DFT results

## Fe8NiCo3 (space group Pm-3m, #221)
PET-OMat-S (machine-learned potential) results
volume per atom: 13.6 Å^3/atom

## Ge5SnSiC5 (space group Pm, #6), +1% [010] uniaxial strain
MACE-MPA-0 (machine-learned potential) results
volume per atom: 14.6 Å^3/atom

## W3Ti (space group P2/m, #10), +0.75% [001] uniaxial strain
DFT-LDA results
volume per atom: 15.2 Å^3/atom

## YGa7P8 (space group P3m1, #156)
MACE-MPA-0 (machine-learned potential) results
volume per atom: 22.1 Å^3/atom

## InGaO2 (space group P-6m2)
PBE+D3(BJ) results
volume per atom: 14.9 Å^3/atom

## Pb2ScSbO6 (space group Fm-3m, #225)
GGA-PBEsol results
volume per atom: 13.3 Å^3/atom

## RbFeF4 (rubidium tetrafluoroferrate(III)) (space group P4/mmm, #123), under biaxial strain of +2% in the (001) plane
PET-OMat-S (machine-learned potential) results
volume per atom: 17.5 Å^3/atom
lab value: unstrained RbFeF4 (Pbcm): volume = 15.30 Å³/atom (diffraction)

## CrZr2HfN4 (space group C2/m, #12)
r²SCAN results
volume per atom: 11.2 Å^3/atom

## PbSnCaCl6 (space group P312, #149), under biaxial strain of -2.4% in the (0001) plane
PET-OMat-S (machine-learned potential) results
volume per atom: 30.6 Å^3/atom

## V3RuO6 (space group R3m, #160)
GGA-PBE results
volume per atom: 20.5 Å^3/atom

## SrGa2 (strontium digallide) (space group P6/mmm, #191)
PET-OMAD-S (machine-learned potential) results
volume per atom: 25.0 Å^3/atom

## Ga2AlP3 (space group I-4m2)
GFN1-xTB (tight binding) results
volume per atom: 22.1 Å^3/atom

## Al2O3 (space group R3m), +0.75% biaxial strain in the (0001) plane
SevenNet-l3i5 (machine-learned potential) results
volume per atom: 9.4 Å^3/atom
lab value: unstrained Al2O3 (R-3c): volume = 8.47 Å³/atom (diffraction)

## NiAs-type titanium monosulfide, +1% [0001] uniaxial strain
DFT-LDA results
volume per atom: 14.0 Å^3/atom
lab value: unstrained TiS (P63/mmc): volume = 15.18 Å³/atom (diffraction)

## CdSnSTe (space group Pmn21, #31)
DFT-LDA results
volume per atom: 28.5 Å^3/atom

## Fe6Co2PtNi3 (space group Pm), +1.2% biaxial strain in the (001) plane
EAM (force field) results
volume per atom: 11.4 Å^3/atom

## SnSiO4 (space group P-3m1, #164)
GGA-PBE results
volume per atom: 22.3 Å^3/atom

## Nb3TaP4 (space group C2, #5), under biaxial strain of +3% in the (001) plane
r2SCAN+D3(BJ)-ATM results
volume per atom: 16.5 Å^3/atom

## Li2CuO2 (lithium cuprate) (space group C2/c, #15), -0.5% [100] uniaxial strain
SevenNet-0 (machine-learned potential) results
volume per atom: 10.7 Å^3/atom
lab value: unstrained Li2CuO2 (Immm): volume = 9.62 Å³/atom (diffraction)

## Sn2HgPb2Te5 (space group P4mm, #99), P = 2 GPa
DFT-LDA results
volume per atom: 28.8 Å^3/atom

## MnCo (space group P-6m2)
SevenNet-l3i5 (machine-learned potential) results
volume per atom: 10.3 Å^3/atom

## SnMgLa2O6 (space group Fm-3m, #225), P = 10 GPa
GGA-PBE results
volume per atom: 12.3 Å^3/atom

## InSc2Y2N5 (space group C2/m, #12)
GGA-PBEsol results
volume per atom: 12.7 Å^3/atom

## CuPt2Co (space group R3m, #160)
GGA-PBEsol results
volume per atom: 13.3 Å^3/atom

## B1 tantalum carbide
GGA-PBEsol results
volume per atom: 11.0 Å^3/atom
lab value: volume = 11.04 Å³/atom (diffraction)

## NiCo11Mo2Ta2 (space group Amm2, #38), under biaxial strain of -2.25% in the (001) plane
EAM (force field) results
volume per atom: 12.1 Å^3/atom

## Sn2In3Ni3 (space group Pmm2, #25)
GGA-PBEsol results
volume per atom: 19.7 Å^3/atom

## Ni2BaP2 (space group I4/mmm, #139), under biaxial strain of -1% in the (001) plane
GGA-PBE results
volume per atom: 18.5 Å^3/atom

## ZrCuPb2 (space group P4/nmm), +3.6% biaxial strain in the (001) plane
GGA-PBEsol results
volume per atom: 21.9 Å^3/atom

## Ga3Pt5 (space group Cmmm, #65)
PET-MAD-S 1.6 (machine-learned potential) results
volume per atom: 14.9 Å^3/atom
lab value: volume = 14.74 Å³/atom (diffraction)

## VCuNaO4 (space group Cmcm, #63)
GGA-PBEsol results
volume per atom: 11.8 Å^3/atom

## Hf3GeO8 (space group P-4m2, #115)
GGA-PBEsol results
volume per atom: 10.7 Å^3/atom